First-principles data

alpha-MoSi2 (I4/mmm) | r²SCAN | volume 13.4 Å³/atom; vs experimental value: volume 13.42 Å³/atom (diffraction)
NaAgCu2O4 (C2/m) | r²SCAN+U | volume 11.7 Å³/atom
ordered LiTa<sub>0.5</sub>Nb<sub>0.5</sub>O<sub>2</sub> (Pmma) | r²SCAN | volume 9.5 Å³/atom
Cd<sub>6</sub>Sb<sub>12</sub>Si<sub>5</sub> (I-43m) | r²SCAN | volume 33.8 Å³/atom
Au<sub>2</sub>BaBiTe<sub>2</sub> (P-3m1) | optB86b-vdW | volume 30.7 Å³/atom
C<sub>3</sub>Ca<sub>2</sub>MgO<sub>9</sub> (C2) | r²SCAN | volume 11.6 Å³/atom
Na<sub>2</sub>Nd<sub>2</sub>Se<sub>3</sub>TbTe<sub>2</sub> (R3m) | r²SCAN | volume 28.8 Å³/atom
ordered Zr<sub>0.25</sub>Ti<sub>0.75</sub>O<sub>2</sub> (Pc) | HSE | volume 11.2 Å³/atom
B<sub>4</sub>O<sub>8</sub>Si (Pba2) | r²SCAN | volume 8.1 Å³/atom
Br<sub>6</sub>H<sub>4</sub>Si<sub>4</sub>Zn<sub>3</sub> (P-3m1) | r²SCAN+rVV10 | volume 21.1 Å³/atom
GeS<sub>3</sub>Ta (Pnma) | r²SCAN | volume 22.0 Å³/atom
HgIn<sub>5</sub>LuZr (P4/mmm) | r²SCAN | volume 22.8 Å³/atom
Na2ZnSn4Ge (Cc) | r²SCAN | volume 26.7 Å³/atom
BaFeSi4O10 (P4/ncc) | r²SCAN+U | volume 14.4 Å³/atom; vs experimental value: volume 14.19 Å³/atom (diffraction)
CuKSiTe<sub>3</sub> (P2<sub>1</sub>3) | r²SCAN+rVV10 | volume 32.7 Å³/atom
Re<sub>2</sub>TaTi (P4/mmm) | r²SCAN | volume 15.6 Å³/atom